Computed values

perovskite LaO₃Ti in No. 62 by HSE06 => calculated band gap 1.89 eV [lab value: band gap 0.2 eV (orthorhombic perovskite, Pbnm)]
NaLiAl4Si2O10(OH)2 in C2 by HSE06 => calculated band gap 7.24 eV
OTeU in No. 129 by HSE06 => calculated band gap 0.10 eV [lab value: band gap 0 eV (a metal, no gap)]
PdPt₆Ta in No. 123 by r2SCAN => calculated band gap 0.00 eV
BiCeF₂Se₂ in No. 166 by HSE06 => calculated band gap 1.97 eV
CoHf₆P₂ in No. 189 by r2SCAN => calculated band gap 0.00 eV
AuCl₆CuTl₂ in No. 139 by HSE06 => calculated band gap 0.48 eV
BiK₉P₄S₁₆ in No. 18 by HSE06 => calculated band gap 2.89 eV
F₆SnZn in No. 225 by HSE06 => calculated band gap 6.03 eV
Rb5KF6 in C2/m by HSE06 => calculated band gap 7.72 eV
BrCl₂U in No. 63 by r2SCAN+rVV10 => calculated band gap 1.22 eV
Hf₄S₈Sc in No. 166 by r2SCAN => calculated band gap 0.00 eV
O₆SrV₂ in No. 12 by HSE06 => calculated band gap 4.00 eV
CaFPZn in No. 129 by r2SCAN => calculated band gap 1.56 eV
CuSbTeO6 in P-31c by r2SCAN => calculated band gap 0.00 eV
RbMnSbI6 in P312 by HSE06 => calculated band gap 3.07 eV
GeNi₂Sn in No. 187 by HSE06 => calculated band gap 0.00 eV
AtClGa in No. 12 by HSE06 => calculated band gap 2.46 eV
SrMg14CoO16 in Pmmm by HSE06 => calculated band gap 4.46 eV
NiIr in Pmmn by r2SCAN => calculated band gap 0.00 eV
C₁₂H₁₂F₄O₈Zn in No. 2 by HSE06 => calculated band gap 4.33 eV
H₆MgO₆Sr₂ in No. 14 by HSE06 => calculated band gap 6.39 eV
Ga₂NbO₉Sr₃ in No. 164 by HSE06 => calculated band gap 0.00 eV
CaCs₂EuSb₂ in No. 115 by r2SCAN+rVV10 => calculated band gap 0.58 eV